Computed values

r2SCAN meta-GGA predicts that NiRhCaSi2 (space group I-4m2, #119) has an a-axis lattice constant of 3.986 angstrom, a cell length c of 9.972 angstrom, a ρ_calc of 5.405 g/cm3, a ⟨d_NN⟩ of 2.495 angstrom, a minimum first-shell coordination distance d_min of Ni of 2.348 angstrom and a largest Ni–ligand distance in the first coordination shell of 2.348 angstrom.

r2SCAN+D3(BJ) gives As2Se3 (space group C2/m, #12) (+3% [100] uniaxial strain) an a-axis lattice constant of 14.04 angstrom, a b of 3.725 angstrom, a cell length c of 9.431 angstrom, a ρ_calc of 5.227 g/cm3, a ⟨d_NN⟩ of 2.479 angstrom and a minimum first-shell coordination distance d_min of As of 2.419 angstrom. In experiments on As2Se3 (C2/m), a = 13.37, b = 3.73, c = 9.31 Å (powder, diffraction, on the paper's own axes). In experiments on unstrained As2Se3 (amorphous), the density is 4.55 g/cm³.

r2SCAN meta-GGA predicts that BiInCd2 (space group P4/mmm, #123) has an a-axis lattice constant of 4.868 angstrom, a cell length c of 4.396 angstrom, a ρ_calc of 8.744 g/cm3, a ⟨d_NN⟩ of 3.280 angstrom and a mean interatomic distance between cadmium and its 12 nearest neighbouring atoms of 3.334 angstrom.

HSE06 hybrid DFT gives RuFeP4 (space group P2/m) an a-axis lattice constant of 4.992 angstrom, a b of 2.785 angstrom, a cell length c of 5.757 angstrom, a ρ_calc of 5.826 g/cm3, a ⟨d_NN⟩ of 2.247 angstrom and a mean interatomic distance between ruthenium and its 6 nearest neighbouring atoms of 2.338 angstrom.

HSE06 hybrid DFT gives GePb2Si2C4Sn (space group P1, #1) (+0.5% [001] uniaxial strain) an a-axis lattice constant of 5.087 angstrom, a b of 6.028 angstrom, a cell length c of 6.216 angstrom, a ρ_calc of 7.357 g/cm3, a ⟨d_NN⟩ of 2.051 angstrom and a minimum first-shell coordination distance d_min of Sn of 2.192 angstrom.

r2SCAN meta-GGA gives Zn3CdMg2Te6 (space group P3m1, #156) (+2.4% (0001) biaxial strain) an a-axis lattice constant of 4.552 angstrom, a cell length c of 21.63 angstrom, a ρ_calc of 4.804 g/cm3, a ⟨d_NN⟩ of 2.721 angstrom, a minimum first-shell coordination distance d_min of Mg of 2.790 angstrom and a largest Mg–ligand distance in the first coordination shell of 2.795 angstrom.

r2SCAN meta-GGA gives ZnCa2NSb (space group P4/mmm, #123) an a-axis lattice constant of 4.991 angstrom, a cell length c of 4.022 angstrom, a ρ_calc of 4.662 g/cm3 and a ⟨d_NN⟩ of 2.444 angstrom.

r2SCAN meta-GGA gives AgCu3Cs4 (space group Pmm2, #25) (+1% (001) biaxial strain) an a-axis lattice constant of 4.779 angstrom, a b of 5.481 angstrom, a cell length c of 12.27 angstrom, a ρ_calc of 4.289 g/cm3, a ⟨d_NN⟩ of 2.990 angstrom and a minimum first-shell coordination distance d_min of Cs of 3.415 angstrom.

GGA-PBEsol predicts that GaAlIn2Se4 (space group P1, #1) (-0.8% (001) biaxial strain) has an a-axis lattice constant of 6.116 angstrom, a b of 6.230 angstrom, a cell length c of 6.867 angstrom, a ρ_calc of 5.217 g/cm3, a ⟨d_NN⟩ of 2.563 angstrom and a minimum first-shell coordination distance d_min of Ga of 2.416 angstrom.

HSE06 hybrid DFT gives B2NP (space group P3m1, #156) (at 4 GPa) an a-axis lattice constant of 2.857 angstrom, a cell length c of 4.821 angstrom, a ρ_calc of 3.246 g/cm3, a ⟨d_NN⟩ of 1.678 angstrom, a minimum first-shell coordination distance d_min of N of 1.582 angstrom and a largest N–ligand distance in the first coordination shell of 1.719 angstrom.

HSE06 hybrid DFT gives Ce2N2Se (space group P-3m1, #164) (-2% (0001) biaxial strain) an a-axis lattice constant of 3.822 angstrom, a cell length c of 7.024 angstrom, a ρ_calc of 7.234 g/cm3, a ⟨d_NN⟩ of 2.426 angstrom, a minimum first-shell coordination distance d_min of N of 2.273 angstrom and a largest N–ligand distance in the first coordination shell of 2.297 angstrom. In the lab, unstrained Ce2N2Se (P-3m1) shows c = 7.048 Å (single crystal, single-crystal X-ray diffraction).

r2SCAN meta-GGA gives Hf3Rh2Cu (space group P4/mmm) an a-axis lattice constant of 3.264 angstrom, a cell length c of 9.598 angstrom, a ρ_calc of 13.07 g/cm3, a ⟨d_NN⟩ of 2.805 angstrom and a mean interatomic distance between hafnium and its 8 nearest neighbouring atoms of 2.808 angstrom.

r2SCAN meta-GGA predicts that SnMg3S4 (space group P4/mmm, #123) has an a-axis lattice constant of 3.837 angstrom, a cell length c of 10.69 angstrom, a ρ_calc of 3.376 g/cm3, a ⟨d_NN⟩ of 2.589 angstrom, a minimum first-shell coordination distance d_min of S of 2.530 angstrom and a largest S–ligand distance in the first coordination shell of 2.814 angstrom.

r2SCAN meta-GGA gives La6Sb3Se2S (space group C2/m, #12) (+1.5% [010] uniaxial strain) an a-axis lattice constant of 14.11 angstrom, a b of 6.424 angstrom, a cell length c of 8.923 angstrom, a ρ_calc of 6.007 g/cm3, a ⟨d_NN⟩ of 3.129 angstrom and a minimum first-shell coordination distance d_min of La of 3.086 angstrom.

r2SCAN meta-GGA gives MoIr (space group P4/mmm) an a-axis lattice constant of 2.749 angstrom, a cell length c of 3.902 angstrom, a ρ_calc of 16.23 g/cm3 and a ⟨d_NN⟩ of 2.749 angstrom.

r2SCAN meta-GGA predicts that LaAu2Zn2 (space group I4/mmm) has an a-axis lattice constant of 4.181 angstrom, a cell length c of 11.94 angstrom, a ρ_calc of 10.56 g/cm3, a ⟨d_NN⟩ of 2.752 angstrom, a minimum first-shell coordination distance d_min of La of 3.272 angstrom and a largest La–ligand distance in the first coordination shell of 3.272 angstrom.

HSE06 hybrid DFT predicts that Al2BeTe3Se (space group P1, #1) has an a-axis lattice constant of 5.747 angstrom, a b of 5.760 angstrom, a cell length c of 7.019 angstrom, a ρ_calc of 4.565 g/cm3, a ⟨d_NN⟩ of 2.402 angstrom and a mean interatomic distance between aluminum and its 4 nearest neighbouring atoms of 2.575 angstrom.

GGA-PBEsol gives AuCu5 (space group P4/mmm) an a-axis lattice constant of 2.678 angstrom, a cell length c of 10.34 angstrom, a ρ_calc of 11.52 g/cm3 and a ⟨d_NN⟩ of 2.520 angstrom.

r2SCAN+D3(BJ) predicts that TaTi2S5Se (space group P3m1, #156) (at 6 GPa) has an a-axis lattice constant of 3.339 angstrom, a cell length c of 16.41 angstrom, a ρ_calc of 5.408 g/cm3, a ⟨d_NN⟩ of 2.418 angstrom, a minimum first-shell coordination distance d_min of Ti of 2.384 angstrom and a largest Ti–ligand distance in the first coordination shell of 2.395 angstrom.

HSE06 hybrid DFT gives Sn2Pb2Se2TeS (space group Cm, #8) (+1.6% [010] uniaxial strain) an a-axis lattice constant of 14.48 angstrom, a b of 4.400 angstrom, a cell length c of 7.460 angstrom, a ρ_calc of 6.856 g/cm3, a ⟨d_NN⟩ of 2.908 angstrom and a minimum first-shell coordination distance d_min of Te of 3.034 angstrom.

GGA-PBEsol predicts that Sn3SSe2 (space group C2/m) has an a-axis lattice constant of 7.204 angstrom, a b of 12.47 angstrom, a cell length c of 4.153 angstrom, a ρ_calc of 5.949 g/cm3, a ⟨d_NN⟩ of 2.912 angstrom and a mean interatomic distance between tin and its 6 nearest neighbouring atoms of 2.941 angstrom.

r2SCAN meta-GGA gives HfZrCo4 (space group F-43m) an a-axis lattice constant of 6.820 angstrom, a ρ_calc of 10.59 g/cm3 and a ⟨d_NN⟩ of 2.544 angstrom.

HSE06+D3 predicts that RhBr3 (space group C2/m, #12) (at 4 GPa) has an a-axis lattice constant of 6.137 angstrom, a b of 10.65 angstrom, a cell length c of 6.018 angstrom, a ρ_calc of 6.120 g/cm3, a ⟨d_NN⟩ of 2.446 angstrom and a minimum first-shell coordination distance d_min of Rh of 2.443 angstrom. Experiment gives RhBr3 (C2/m) a = 6.27, b = 10.85, c = 6.35 Å (cell quoted from ICSD 28245, on the paper's own axes). Experiment gives RhBr3 (monoclinic, C2/m) at ambient pressure a density of 5.56 g/cm³.

GGA-PBEsol gives OsZr (space group R-3m, #166) an a-axis lattice constant of 4.593 angstrom, a cell length c of 5.628 angstrom, a ρ_calc of 13.64 g/cm3, a ⟨d_NN⟩ of 2.813 angstrom and a mean interatomic distance between zirconium and its 8 nearest neighbouring atoms of 2.813 angstrom.